Computed values

| formula | symmetry | system | method | remark | calculated bandgap [eV] | experiment |
|---|---|---|---|---|---|---|
| BaCaSn$_{2}$O$_{6}$ | P4/mmm, No. 123 | - | r²SCAN | - | 2.05 | - |
| Co3Al4 | I4/mmm | - | r²SCAN | - | 0.00 | - |
| NaCu2VSe4 | P-42m | - | r²SCAN | - | 0.89 | - |
| rorisite (CaFCl) | P4/nmm | -2.4% biaxial strain in the (001) plane | DD-r²SCANH | - | 9.36 | - |
| Ti$_{2}$Cu$_{2}$GeSiSb$_{2}$ | P$\bar{4}$m2, No. 115 | - | HSE06 | - | 0.00 | - |
| LiSnNO | Pmmn | - | LDA | - | 1.13 | - |
| C$_{4}$H$_{4}$I$_{2}$ZnN$_{2}$ | C2/c, No. 15 | in the C$_{4}$H$_{4}$I$_{2}$HgN$_{2}$ lattice | HSE06+D3(BJ) | - | 2.62 | - |
| Mg$_{3}$BN$_{3}$ | P4/mmm, No. 123 | -1% equibiaxial strain in (001) | HSE12s | - | 1.49 | - |
| Kr | Fm$\bar{3}$m, No. 225 | - | r²SCAN+D3(BJ) | - | 8.05 | Kr (solid): band gap 11.6 eV (direct) |
| Yb$_{3}$Ag$_{2}$HgGe$_{3}$ | Amm2, No. 38 | - | LAK | 4f levels left out | 0.00 | - |
| C$_{7}$H$_{5}$P | Pc, No. 7 | -0.5% uniaxial deformation along [010] | r²SCAN0 | doubtful: the cell may not be fully relaxed | 4.67 | - |
| ferroelectric LiTaO3 | R3c | +1% uniaxial strain along [1-100] | HSE06 | - | 5.28 | unstrained LiTaO3 (R3c): band gap 4.5 eV (UV absorption edge) |